DFT results

Compound & Space group & System & Theory & Remark & Result & measured \\
\hline
ordered PbHf$_{0.25}$Zr$_{0.25}$Ti$_{0.5}$O$_{3}$ & #107 & - & DFT (PBEsol) & doubtful & mean electron effective mass 0.81 m_e & - \\
ordered Mg$_{0.4}$Hg$_{0.4}$Zn$_{0.2}$Te (010) surface & #8 & 6.8 Å film & DFT (PBEsol) & - & mean distance to the nearest neighbour 2.697 Å; distance between the film's outermost nuclei 5.117 Å; shortest distance between two atoms 2.569 Å & - \\
hcp Rh & P63/mmc & (11-20) surface, 5.5 Å film & rev-vdW-DF2 & doubtful: it includes the strain energy of another functional's geometry & surface energy 2.89 J/m2 & - \\
silica & #9 & - & RPBE & - & calculated smallest direct gap 6.370 eV & SiO2 (P42/mnm): optical gap 8.75 eV (single crystal, 290 K, optical absorption threshold) \\
WRh$_{3}$ (0001) surface & #194 & 4.3 Å film & DFT-LDA & doubtful: it includes the strain energy of another functional's geometry & surface energy 2.84 J/m2 & - \\
L10 NiFe (110) surface & #123 & 5.2 Å film & DFT (PBEsol) & - & surface energy 2.75 J/m2 & - \\
MnFeNi$_{2}$ (100) surface & #119 & 5.2 Å film & DFT (PBEsol) & not the ground state & surface energy 2.61 J/m2 & - \\
BiSb$_{3}$Te$_{6}$ & #8 & two-dimensional crystal, 1 layer & PET-MAD-S 1.6 (machine-learned potential) & doubtful: it includes the strain energy of another functional's geometry & formation energy -0.04 eV/atom & - \\
Pb$_{3}$Cd$_{2}$Se$_{5}$ (010) surface & #12 & 9.0 Å film & PET-MAD-S 1.6 (machine-learned potential) & - & surface energy 0.26 J/m2 & - \\
BaSr$_{2}$TiSn$_{2}$O$_{9}$ & #164 & - & rigid-ion Morse (force field) & - & volume 13.2 Å³/atom & - \\
TaWMo$_{2}$S$_{5}$Se$_{3}$ & #6 & - & PET-OMAD-S (machine-learned potential) & doubtful: it includes the strain energy of another functional's geometry & energy of mixing from W2Mo2S5Se3 and Ta2Mo2S5Se3 in the Pm structure 5.526 meV/atom & - \\
Pb3C2Ge & P3m1 & (11-20) surface, 8.0 Å film & DFT (PBE) & - & surface energy 0.46 J/m2 & - \\
PdPtF$_{6}$ & #148 & - & DFT (PBE) & - & formation energy -1.22 eV/atom & - \\
ZrSnS$_{2}$Se$_{2}$ & #8 & - & PET-MAD-S 1.6 (machine-learned potential) & doubtful: it includes the strain energy of another functional's geometry & formation energy -1.04 eV/atom & - \\
zinc-blende GaAs & F-43m & (110) surface, 16.0 Å film & PET-MAD-S 1.6+D3(BJ) (machine-learned potential) & - & surface energy 0.83 J/m2 & surface energy 0.86 J/m² (zinc-blende, (110) face) \\
zinc-blende Si$_{0.5}$Ge$_{0.5}$ (110) surface & #216 & 7.9 Å film, hydrogen-capped & PBE0@PBE & - & calculated band gap 2.49 eV & Si0.5Ge0.5 (alloy, amorphous): optical gap 1.45 eV (film, hydrogenated a-Si,Ge:H, about 50 at.% Ge, glow discharge, Tauc plot) \\
fluorite-type nickel disilicide (110) surface & - & 7.7 Å film & DFT-LDA & doubtful & density of states within about 0.2 eV of the Fermi level 0.265 states/eV per atom & - \\
TaW$_{3}$Se$_{8}$ & #25 & - & PBE+D3(BJ) & - & lattice constant a 3.314 Å; lattice constant b 12.66 Å; lattice constant c 5.746 Å & - \\
YTi$_{2}$Ga$_{4}$ & #139 & Ga-site Si, 25% Si & DFT (r2SCAN) & - & density of states within about 0.4 eV of the Fermi level 0.630 states/eV per atom & - \\
Ag$_{2}$Cu$_{2}$Al (110) surface & #107 & 4.2 Å film & PBE+D4 & - & density of states within about 0.2 eV of the Fermi level 0.473 states/eV per atom & - \\
ordered Hf$_{0.25}$Ti$_{0.75}$N & #221 & - & DFT-LDA & - & density of states within about 0.4 eV of the Fermi level 0.416 states/eV per atom & - \\
Na$_{2}$MnCl$_{4}$ & #55 & - & BLYP & - & net magnetic moment 0.71 μB/atom & - \\
Ti3MoSi3Ge & Pmm2 & Ga substituting for Si (site 3 of 3), under -2.4% of biaxial strain in the (001) plane (on the ordered crystal's own axes), 8.33% Ga & DFT (PBEsol) & - & density of states within about 0.4 eV of the Fermi level 0.639 states/eV per atom & - \\
B31 nickel monosilicide (001) surface & - & 11.2 Å film & DFT (PBE) & - & mean distance to the nearest neighbour 2.284 Å; distance between the film's outermost nuclei 9.881 Å; shortest distance between two atoms 2.256 Å & - \\
ordered W$_{0.5}$Mo$_{0.5}$O$_{3}$ & #6 & two-dimensional crystal, 2 layers & HSE06@PBE & - & calculated band gap 2.23 eV & - \\
C49 TiSi2 & Cmcm & (100) surface, 5.3 Å film & DFT (PBEsol) & - & mean distance to the nearest neighbour 2.500 Å; distance between the film's outermost nuclei 3.957 Å; shortest distance between two atoms 2.446 Å & - \\
yttrium orthoaluminate (11$\bar{2}$0) surface & #167 & 7.9 Å film & DFT (r2SCAN) & - & mean distance to the nearest neighbour 1.927 Å; distance between the film's outermost nuclei 7.144 Å; shortest distance between two atoms 1.815 Å & - \\
HfTi$_{2}$GeO$_{8}$ & #10 & neutral Ge-on-Ti antisite defect, 24-atom cell, from the pure elements & RPBE & doubtful: it includes the strain energy of another functional's geometry & formation energy 5.11 eV & - \\
α-HAlO$_{2}$ (010) surface & - & 4.3 Å film & DFT (PBE) & - & ionization energy 8.56 eV & - \\
GaAl$_{2}$ & - & slab cut parallel to the (001) plane, about 9 Å thick ({111} on the underlying cubic axes), with Sn for the outermost Al & WC & - & calculated band gap 0.00 eV & - \\
GeSi5N8 & I-4 & O substituting for N (next to 1 Ge and 2 Si), 1 in 16 & revPBE & - & net spin moment of the cell 1 μB; largest spin moment on one atom 0.406 μB & - \\
BeZn4Se5 & I-4m2 & (100) surface, 7.9 Å film & DFT (PBE) & - & mean distance to the nearest neighbour 2.365 Å; distance between the film's outermost nuclei 6.529 Å; shortest distance between two atoms 2.182 Å & - \\